With PBEsol+D3(BJ), we obtain for GaB3As3Sb (#25) (remark: doubtful: it includes the strain energy of another functional's geometry) a ΔEf of 0.13 eV atom⁻¹.
With MS2, we obtain for In2GaAlO6 (#187) (at 6 GPa) a calculated Eg^dir of 2.359 eV.
Calculations on InGaAlN3 (#8) with r²SCAN yield a unit cell dimension a of 10.85 Å, a cell parameter along the b axis of 3.248 Å, a c-axis lattice parameter of 4.630 Å, a mass density of 5.706 g/cm3, a ⟨dNN⟩ of 1.941 Å and a cell angle beta (conventional cell) of 115.3 degrees.
Calculations on Ba2SrTi3O9 (#65) (at 16 GPa) with r²SCAN yield a unit cell dimension a of 5.481 Å, a cell parameter along the b axis of 16.42 Å, a c-axis lattice parameter of 3.872 Å, a mass density of 6.193 g/cm3, a ⟨dNN⟩ of 2.090 Å and a shortest bond length from Ti to its first coordination sphere of 1.925 Å.
With GFN1-xTB (tight binding), we obtain for Nb2Mo2SSe7 (#156) (uniaxially strained by +0.8% along [1-100]) an average volume per atom of 18.5 Å³ per atom.
Calculations on KLaTi2O6 (Fm-3m) with GGA-PBEsol yield a unit cell dimension a of 7.773 Å, a mass density of 5.229 g/cm3 and a ⟨dNN⟩ of 2.104 Å.
Calculations on TaZr2MoB8 (#47) with GGA-PBEsol yield a calculated electronic band gap of 0.00 eV.
Calculations on VTa (#164) with rSCAN yield an average volume per atom of 16.2 Å³ per atom.
With rev-vdW-DF2, we obtain for SnGe4STe4 (R3m) (+1.5% uniaxial strain along [11-20], other dimensions held) an effective mass of electrons of 0.31 m_0.
With HSE06@PBE, we obtain for w-BN (+2% strain along the [1-100] axis, no transverse cell relaxation) a calculated Eg^dir of 9.696 eV. When BN (hexagonal layered, P63/mmc) is measured, the smallest direct gap is 6.36 eV (film, 300 K, photocurrent excitation spectroscopy).
With rev-vdW-DF2, we obtain for InFeSeTe (#156) a ΔEf of -0.11 eV atom⁻¹.
Calculations on 3C-SiC (F-43m) with PET-OMAD-S (machine-learned potential) yield an average volume per atom of 10.3 Å³ per atom. When it is measured, the volume is 10.35 Å³/atom (diffraction).
Calculations on BP (#187) (+1% (0001) biaxial strain) with rev-vdW-DF2 (remark: without LO-TO splitting) yield a highest phonon wavenumber at q = 0 (without LO–TO splitting) of 929 1/cm. Experimentally, unstrained BP (zinc blende, F-43m) has a highest zone-centre phonon of 794 cm⁻¹ (300 K, Raman scattering).
With PBE0@PBE, we obtain for paraelectric SnPS3 (+1.5% (001) biaxial strain) a calculated electronic band gap of 3.21 eV.
Calculations on M-type YTaO4 with MACE-MPA-0 (machine-learned potential) yield an energy per atom referenced to the P-4m2 structure of -227.8 meV per atom.
With r²SCAN, we obtain for Zr2Mo5CrN8 (#10) (at 9 GPa) a unit cell dimension a of 4.939 Å, a cell parameter along the b axis of 2.884 Å, a c-axis lattice parameter of 11.28 Å, a mass density of 8.538 g/cm3, a ⟨dNN⟩ of 2.131 Å and a shortest bond length from N to its first coordination sphere of 2.052 Å.